| crystal | symmetry | case | experiment | theory | remark | result |
|---|---|---|---|---|---|---|
| PtAl2 | I4/mmm, tetragonal | - | PtAl2 (Fm-3m): volume 17.20 Å³/atom (diffraction) | PBE | - | cell volume per atom 15.3 Å^3/atom |
| Ni2PAsS2 | P21 | -2% biaxial strain in the (001) plane | - | PET-OMat-S (machine-learned potential) | - | cell volume per atom 14.5 Å^3/atom |
| 4H-SiC | P63mc, hexagonal | started as P63mc (form 1) | SiC (R3m): volume 10.33 Å³/atom (diffraction) | PBEsol | - | cell volume per atom 10.4 Å^3/atom |
| zinc-blende CuI | - | started as Pc | - | r2SCAN+D3(BJ) | doubtful: it includes the strain energy of another functional's geometry | ΔE relative to the ZB phase 0.19 meV atom⁻¹ |